First-principles data

Compound & Symmetry & Case & Theory & V/N [Å³/atom] & experimental value \\
\hline
VIr2Zn & P4/mmm, #123 & - & MACE-MPA-0 (machine-learned potential) & 14.0 & - \\
Bi3AsSe6 & R3m, #160 & (0001)-plane biaxial strain: +1% & SevenNet-0+D3(BJ) (machine-learned potential) & 27.0 & - \\
HfNbRuCu & Pmmm & - & HSE06 & 16.1 & - \\
Ba2ZrSnO6 & Fm-3m & at 3 GPa & r2SCAN+rVV10 & 14.1 & - \\
TaMo3Au2 & Amm2 & - & PET-OMat-S (machine-learned potential) & 16.7 & - \\
Cd4Zn3S6Se & R3m, #160 & (0001)-plane biaxial strain: -0.5% & r²SCAN & 23.1 & - \\
SnHg3ZnTe5 & R3m, #160 & - & SOGGA11 & 38.9 & - \\
Ir5Ni & P4/mmm, #123 & - & r²SCAN & 13.6 & - \\
Hf3Zn2Ga & P-3m1, #164 & - & r2SCAN+SOC & 17.8 & - \\
Sr2CoIrIn4 & Amm2 & - & r2SCAN+rVV10 & 23.4 & - \\
Ti6O & P-31m, #162 & (11-20)-plane biaxial strain: -2% & GGA-PBEsol & 14.5 & unstrained Ti6O (P-31m): volume = 15.43 Å³/atom (diffraction) \\
HfWSn & I4/mmm, #139 & - & GGA-PBEsol & 19.7 & - \\
MgZnIn & P-62m, #189 & - & revTPSS & 19.2 & - \\
Ti2Mo2C3 & I4/mmm, #139 & - & r²SCAN & 11.5 & - \\
InGa2TeSe2 & P3m1, #156 & - & MACE-MPA-0+D3(BJ) (machine-learned potential) & 28.0 & - \\
AlCu & P21/m, #11 & - & r²SCAN & 13.3 & AlCu (C2/m): volume = 14.03 Å³/atom (diffraction) \\
SnGe & P-6m2, #187 & -1.5% uniaxial deformation along [0001] & r²SCAN & 28.5 & - \\
Pb2Ge7Si3 & P3m1, #156 & - & LDA & 23.9 & - \\
BaPd2Sn2 & C2/m, #12 & +2.4% uniaxial deformation along [100] & MACE-MPA-0 (machine-learned potential) & 26.5 & - \\
InAl2P3 & I-4m2, #119 & - & r²SCAN & 22.1 & - \\
layered hexagonal MgMoN2 & - & (10-10)-plane biaxial strain: +1.5% & rev-vdW-DF2 & 9.9 & unstrained MgMoN2 (P63/mmc): volume = 9.68 Å³/atom (298 K, diffraction) \\
CaNiGeSi2 & I4mm & - & GGA-PBEsol & 16.4 & - \\
CdZn2S2Se & C222, #21 & (001)-plane biaxial strain: +1.5% & GGA-PBEsol & 20.0 & - \\
sulvanite copper niobium sulfide & - & - & r²SCAN & 20.6 & volume = 20.80 Å³/atom (294 K, diffraction) \\
InGaSSe2 & Cc, #9 & - & r2SCAN+D3(BJ) & 25.8 & - \\
HgTe & F-43m & at 8 GPa & Stillinger-Weber (force field) & 28.9 & HgTe (F-43m) at ambient pressure: volume = 33.70 Å³/atom (diffraction) \\
Co2Al2SiGe & Imma, #74 & - & HISS & 13.5 & - \\
K5RbOTe2 & I4mm, #107 & - & MS0 & 35.2 & - \\
InGaP2 & P3m1 & -1.5% uniaxial strain along [1-100] & GFN1-xTB (tight binding) & 24.0 & - \\
CdInGaSe2Te2 & C2, #5 & - & SCAN+rVV10 & 30.6 & - \\
Al4NAs3 & Amm2, #38 & (001)-plane biaxial strain: +1.5% & GGA-PBEsol & 19.3 & - \\
HZO & Pc, #7 & - & GGA-PBEsol & 11.1 & - \\